Calculated properties

Task: estimate the PBE result for Al3PAs2 (space group No. 156).
Answer: formation energy from the elements -0.54 eV atom⁻¹

Measurements on LiAg2Ge (Fm-3m) find a volume of 15.82 Å³/atom (diffraction).
Q: What does SCAN give for LiAg2Ge (space group Fm-3m)?
A: The cell volume per atom is 15.8 Å^3/atom.

Task: estimate the PBE result for Ga3Al3Sb3Bi2As (space group Cm) (at 4.5 GPa).
Answer: cell volume per atom 27.5 Å^3/atom

As measured, Cu2O (Pn-3m) has a volume of 12.97 Å³/atom (diffraction).
Task: estimate the rigid-ion Morse (force field) result for cuprite Cu2O.
Answer: cell volume per atom 13.0 Å^3/atom

Task: estimate the LDA result for Cd2MnTe3 (space group No. 8) (uniaxial strain ε = +1% along [010]) (remark: doubtful).
Answer: orientationally averaged effective hole mass (harmonic average) 0.290 m_0

Task: estimate the r2SCAN+rVV10 result for ordered W0.75Mo0.25Te2 (space group No. 187).
Answer: calculated smallest direct gap 0.941 eV

Q: What does r2SCAN+rVV10 give for MgSn3O4 (space group No. 99)?
A: The calculated smallest direct gap is 1.903 eV.

Q: What does PET-MAD-S 1.6 (machine-learned potential) give for Sr2PH (space group No. 123)?
A: The cell volume per atom is 25.0 Å^3/atom.

Task: estimate the PBE+U result for LaDyFe2O6 (space group Pmc21).
Answer: lattice constant a 7.828 Å, lattice constant b 5.440 Å and lattice parameter c 5.649 Å

Task: estimate the PBE+D3(BJ) result for ordered Nb0.5Ta0.5SSe (space group No. 156) (+1.5% isotropic strain within the (0001) plane).
Answer: lattice strain perpendicular to the (0001) planes -0.716 %

Task: estimate the MACE-MPA-0 (machine-learned potential) result for ScTaGeO (space group P-6m2) (remark: without LO-TO splitting).
Answer: highest-frequency Γ mode without LO–TO splitting 424 1/cm

Q: What does SCAN give for Cu2SrO2 (space group No. 141) (remark: doubtful: it includes the strain energy of another functional's geometry)?
A: The formation energy from the elements is -1.56 eV atom⁻¹.

Q: What does PW91 give for CoCuGe2 (space group No. 31) (-0.5% isotropic strain within the (100) plane)?
A: The density of states within about 0.2 eV of the Fermi energy is 0.387 states/eV per atom.

Q: What does PBE give for ordered Sn0.125Si0.375Ge0.5 (space group No. 156)?
A: The lattice constant a is 4.050 Å, the lattice parameter c is 13.40 Å, the D_calc is 4.305 g/cm3 and the average nearest-neighbor distance is 2.456 Å.

Experiment gives unstrained CuFe (alloy, Fm-3m) a saturation moment per atom of 1.162 μB (0 K, saturation magnetization).
Q: What does r2SCAN give for CuFe (space group No. 187) (-2% isotropic strain within the (10-10) plane)?
A: The net magnetization is 1.39 μB per atom.

Task: estimate the PBEsol result for AlWCo4 (space group No. 216).
Answer: net magnetization 0.20 μB per atom

Q: What does PBE give for Li4CuCoO4 (space group No. 10) (+0.5% isotropic strain within the (001) plane)?
A: The net magnetization is 0.20 μB per atom.

Task: estimate the PET-MAD-S 1.6 (machine-learned potential) result for ordered MgSe0.8Te0.2 (space group No. 119).
Answer: bulk modulus B_0 45 GPa

Task: estimate the rSCAN result for MgBe2P2 (space group P-3m1).
Answer: elastic constant C33 192.8 GPa, elastic constant C44 45.50 GPa, Poisson's ratio (Hill) 0.221, v_L (polycrystal) 8.614 km s⁻¹, aggregate shear-wave velocity V_S 5.156 km s⁻¹ and elastic-constant Debye temperature T_D 702.0 K

Q: What does HSE06@PBE give for Na2HPO4 (space group No. 4) (uniaxial strain ε = +0.5% along [010])?
A: The calculated smallest direct gap is 6.882 eV.

Q: What does PET-OMAD-S (machine-learned potential) give for Mg2ZnO3 (space group No. 12) ((010) biaxial strain, ε_∥ = -3%, ε_⊥ = 0)?
A: The strain energy is 24.09 meV per atom and the average in-plane stress (tensile positive) is -14.21 GPa.

Task: estimate the MACE-MPA-0 (machine-learned potential) result for Sn2GeSi5 (space group Cm) (-2% uniaxial strain along [100]).
Answer: strain energy 2.743 meV per atom and longitudinal stress in uniaxial tension (+) or compression (−) -1.820 GPa

Task: estimate the RPBE result for YLuO3 (space group No. 164) (constrained to the LaLuO3 lattice) (remark: doubtful).
Answer: orientationally averaged effective hole mass (harmonic average) 1.112 m_0

Experiment gives HfTaC2 (alloy, Fm-3m) a Young's modulus of 559.3 GPa.
Task: estimate the vdW-DF result for HfTaC2 (space group No. 115).
Answer: density of states within about 0.2 eV of the Fermi energy 0.347 states/eV per atom, mean Fermi speed 5.736 10⁵ m/s, Hill shear modulus 68.42 GPa, isotropic Young's modulus in the Voigt–Reuss–Hill (VRH) scheme 182.7 GPa, elastic constant C11 286.2 GPa and elastic constant C12 119.8 GPa